{"formula": "B2Se6Sr", "sg": "Cmc2_1", "xc": "r2SCAN+rVV10", "remark": "without LO-TO splitting", "maximum zone-center phonon frequency (no LO-TO splitting) [cm-1]": 666}
{"formula": "As2Cs2O6Sn", "sg": "P-3m1", "xc": "r²SCAN", "remark": "without LO-TO splitting", "maximum zone-center phonon frequency (no LO-TO splitting) [cm-1]": 746}
{"formula": "CoNb4S8", "sg": "P6_3/mmc", "xc": "r²SCAN", "remark": "without LO-TO splitting", "maximum zone-center phonon frequency (no LO-TO splitting) [cm-1]": 415}
{"formula": "BaTi2O5", "sg": "C2/m", "xc": "r²SCAN", "remark": "has imaginary modes; without LO-TO splitting", "maximum zone-center phonon frequency (no LO-TO splitting) [cm-1]": 888, "observed": "BaTi2O5 (C2): highest zone-centre phonon = 881.5 cm⁻¹ (confocal Raman)"}
{"formula": "Cd2HgS2Se", "sg": "Cmc2_1", "xc": "r2SCAN+rVV10", "remark": "without LO-TO splitting", "maximum zone-center phonon frequency (no LO-TO splitting) [cm-1]": 289}
{"formula": "Bi2CaF8", "sg": "C2/m", "xc": "r²SCAN", "remark": "has imaginary modes; without LO-TO splitting", "maximum zone-center phonon frequency (no LO-TO splitting) [cm-1]": 439}
{"formula": "pyrochlore cadmium osmate", "xc": "r²SCAN", "remark": "without LO-TO splitting", "maximum zone-center phonon frequency (no LO-TO splitting) [cm-1]": 816, "observed": "highest zone-centre phonon = 774 cm⁻¹ (roughly, at 15 K, by Raman scattering, on a single crystal)"}
{"formula": "As2BiFeO8", "sg": "I-4m2", "xc": "r2SCAN+U", "remark": "has imaginary modes; without LO-TO splitting", "maximum zone-center phonon frequency (no LO-TO splitting) [cm-1]": 897}
{"formula": "Al14Mg3O24", "sg": "Cm", "xc": "r²SCAN", "remark": "without LO-TO splitting", "maximum zone-center phonon frequency (no LO-TO splitting) [cm-1]": 878}
{"formula": "B6O12TeZn4", "sg": "I-43m", "xc": "r²SCAN", "remark": "without LO-TO splitting", "maximum zone-center phonon frequency (no LO-TO splitting) [cm-1]": 1068}
{"formula": "ErO8P2Rb3", "sg": "P-3m1", "xc": "r²SCAN", "remark": "has imaginary modes; without LO-TO splitting", "maximum zone-center phonon frequency (no LO-TO splitting) [cm-1]": 1148}
{"formula": "pyrochlore Ca2O7Ru2", "xc": "r²SCAN", "remark": "without LO-TO splitting", "maximum zone-center phonon frequency (no LO-TO splitting) [cm-1]": 764}
{"formula": "SrAg2InF8", "sg": "P-1", "xc": "r²SCAN", "remark": "has imaginary modes; without LO-TO splitting", "maximum zone-center phonon frequency (no LO-TO splitting) [cm-1]": 459}
{"formula": "HoPS", "sg": "Pnma", "xc": "r²SCAN", "remark": "without LO-TO splitting", "maximum zone-center phonon frequency (no LO-TO splitting) [cm-1]": 415}
{"formula": "tungsten semicarbide", "sg": "P-31m", "xc": "r²SCAN", "remark": "without LO-TO splitting", "maximum zone-center phonon frequency (no LO-TO splitting) [cm-1]": 728}
{"formula": "monoclinic perovskite bismuth manganese trioxide", "sg": "C2/c", "xc": "r2SCAN+U", "remark": "without LO-TO splitting", "maximum zone-center phonon frequency (no LO-TO splitting) [cm-1]": 588, "observed": "highest zone-centre phonon = 628 cm⁻¹ (monoclinic distorted perovskite, single crystal, 10 K, infrared reflectivity)"}